Crystal, Space group, Case, Method, V/N [Å³/atom], experimental value
Ti-Nb-In compound TiNb6In, "Pm-3, No. 200", -, SOGGA11, 19, -
ordered AlP0.25As0.5Sb0.25, "I-4, No. 82", -, r²SCAN+rVV10, 24, -
GaPOTeSe2, P1, -, TM, 25, -
yttrium palladium arsenide YPdAs, "P-6m2, No. 187", -, DFT-PBEsol, 20, -
hexagonal cadmium sulfide, -, +3% uniaxial deformation along [0001], r²SCAN+D3(BJ), 25, unstrained CdS (P63mc): volume 25.12 Å³/atom (diffraction)
CdHg3S4, R3m, at 0.5 GPa, DFT (r2SCAN), 26, -
AlB2-type tantalum diboride, "P6/mmm, No. 191", -, WC, 9, volume 8.98 Å³/atom (diffraction)
In-Sn-Pb compound In8SnPb, "C2/m, No. 12", under biaxial strain of -0.8% in the (010) plane, DFT (r2SCAN), 27, -
NaLiO2, P63/mmc, -, DFT (LDA), 10, -
Pt-Cu-Li compound Pt2CuLi, "Pmmm, No. 47", -, DFT (r2SCAN), 14, -
ordered MgGe0.5Si0.5N2, "I-4, No. 82", -, DFT (LDA), 11, -
CaCu2SeS, "C2/m, No. 12", -, r²SCAN+rVV10, 18, -
WN, Pm-3m, -, MACE-MPA-0 (machine-learned potential), 12, WN (P-6m2): volume 10.23 Å³/atom (diffraction)
CaY2F8, C2/m, -, SevenNet-0 (machine-learned potential), 16, -
molybdenum zinc aluminum carbide Mo4ZnAlC2, "P-6m2, No. 187", -, DFT-PBEsol, 13, -
Ta2PtAl3, R-3m, -, MACE-MPA-0 (machine-learned potential), 15, -